Calculated properties

r2SCAN+rVV10 run on Cu₂InAlSe₄ in I-4 finished: bulk modulus K = 69 GPa
DFT (r2SCAN) run on Ca2SnO4 in Pbca finished: bulk modulus K = 132 GPa [experimental value: Ca2SnO4 (orthorhombic Pb2PtO4-type, Pbam): bulk modulus = 125 GPa (300 K, high-pressure synchrotron powder XRD)]